1. HfNi2Ru4Zn in Amm2, -2.25% biaxial strain in the (001) plane: PET-OMAD-S (machine-learned potential) energy relative to the unstrained cell 15.95 meV/atom, mean in-plane stress, positive in tension -8.648 GPa
2. BiAuOS in Cmme, no. 67: DFT (r2SCAN) longest distance from Bi to its first shell of neighbours 2.349 Å
3. MnCa₂O₃ in Immm, no. 71, +1.2% axial strain in the [010] direction: DFT-LDA largest spin moment on one atom 4.283 μB
4. Sn₂CuLu in P4/nmm, no. 129: DFT (PBEsol) (remark: without LO-TO splitting) top optical phonon 185 cm-1
5. Ta₃Hf₃Si₄ in Amm2, no. 38: PET-OMat-S (machine-learned potential) energy of formation -0.75 eV/atom
6. MgCd3Se3Te in Amm2: BLYP energy of formation -0.84 eV/atom
7. HfN in P6̄2m, no. 189, -3% biaxial strain parallel to (0001): SOGGA (remark: doubtful: the average over energy may be far from the value at the Fermi level itself, and can even change the other way) density of states within about 0.2 eV of the Fermi level 0.482 states/eV per atom
8. CdKGeO₃F in P6̄m2, no. 187: LAK volume 17.6 Å³/atom
9. ZnCdCa₂Se₄ in Fmm2, no. 42: r²SCAN50 onset of strong absorption (10 per μm) 5.262 eV, reflectance at 589 nm 10.93 %, refractive index at 589 nm 1.988, extinction coefficient at 589 nm 0.000, refractive index at 193 nm 2.878, extinction coefficient at 193 nm 0.483
10. Nb5MnRh4 in P4/mmm: DFT (r2SCAN) lattice constant a 2.900 Å, lattice constant c 18.32 Å, density 10.04 g/cm³, mean distance to the nearest neighbour 2.727 Å
11. Nb₅CN₄ in R3̄m, no. 166, under an applied pressure of 6 GPa: DFT (PBEsol) (remark: doubtful) density of states within about 0.2 eV of the Fermi level 0.473 states/eV per atom
12. C₁₂H₄I₄O₂S₄ in P1̄, no. 2, under an applied pressure of 1.5 GPa: r²SCAN+D4 volume 15.5 Å³/atom; vs measured: C12H4I4O2S4 (P-1) at ambient pressure: volume 17.76 Å³/atom (300 K, diffraction)
13. PbCo₄Mn₃ in P4/mmm, no. 123: SOGGA theoretical band gap 0.00 eV
14. NbI₅ in P1̄, no. 2, under an applied pressure of 2 GPa: rev-vdW-DF2 volume 34.2 Å³/atom; vs measured: NbI5 (P-1) at ambient pressure: volume 37.95 Å³/atom (diffraction)
15. CuRu in Pm3̄m, no. 221: MS-B86bl volume 12.5 Å³/atom
16. Zn₄S₂SeTe in Pm, no. 6: DFT (PBEsol) energy of formation -0.63 eV/atom